Simulation summary

Task: estimate the GGA-PBEsol result for Lu2C3N6 (space group R-3c).
Answer: formation energy per atom -0.82 eV/atom

Task: estimate the GGA-PBEsol result for Pb4SnSeTe4 (space group C2/m) (+1% uniaxial strain along [001]).
Answer: E_strained − E_unstrained 0.416 meV/atom and stress along the uniaxial loading direction (positive for tension) 0.421 GPa

Q: What does MACE-MPA-0 (machine-learned potential) give for CrRb2Br4 (space group I4/mmm)?
A: The formation energy per atom is -1.45 eV/atom.

Task: estimate the r²SCAN result for MoTa2CN2 (space group Ama2).
Answer: atomic volume 11.3 Å³ per atom

Task: estimate the r²SCAN result for wurtzite BP (-0.8% uniaxial strain along [11-20]).
Answer: lowest zone-centre optic mode frequency (negative when imaginary) 224.8 1/cm

Task: estimate the OFR2 result for Rh7W (space group Fm-3m).
Answer: formation energy per atom -0.11 eV/atom

Task: estimate the optB88-vdW result for HfFe4Si3 (space group P4/mmm).
Answer: atomic volume 11.7 Å³ per atom

Q: What does r²SCAN give for Sc4SrBaS4Se4 (space group C222) (at 4 GPa)?
A: The atomic volume is 26.1 Å³ per atom.

Task: estimate the GGA-PBEsol result for W3TaCN3 (space group P3m1).
Answer: calculated band gap 0.00 eV

Q: What does r²SCAN give for Li4In3Ga (space group P4/mmm)?
A: The calculated band gap is 0.00 eV.

Q: What does r²SCAN give for cubic perovskite MoBaO3 (space group Pm-3m) (-0.5% uniaxial strain along [001]) (remark: without LO-TO splitting)?
A: The highest optical phonon frequency at Γ is 546 1/cm.

Q: What does PBEsol+DMFT give for TiSi4C5 (space group I-4)?
A: The largest lasting magnetic moment of any d shell in the paramagnetic regime is 0.024 μB and the maximum equal-time d-shell moment is 1.408 μB.

Q: What does GGA-PBEsol give for SnCd4GeO8 (space group C2/m) (+0.5% biaxial strain in the (010) plane)?
A: The E_strained − E_unstrained is 0.401 meV/atom and the mean biaxial stress (tension positive) is 0.969 GPa.

Task: estimate the PBEsol+SOC result for CrAu4 (space group C2/m) (+3% biaxial strain in the (001) plane).
Answer: density of states within about 0.4 eV of the Fermi energy 0.502 states/eV per atom, maximum site-projected spin moment 3.457 μB and highest atom-resolved orbital moment m_L in absolute value 0.025 μB
In the lab, unstrained CrAu4 (Au4X structure, I4/m) shows an ordered moment of 3.2 μB (for Cr, literature magnetic measurement).

Task: estimate the DFT-LDA result for Pb2VI6 (space group C2/m).
Answer: atomic volume 36.8 Å³ per atom

Q: What does r²SCAN give for CdZnBa4As4 (space group Cm) (remark: doubtful: this method may have relaxed the cell to another structure than the given one)?
A: The atomic volume is 32.7 Å³ per atom.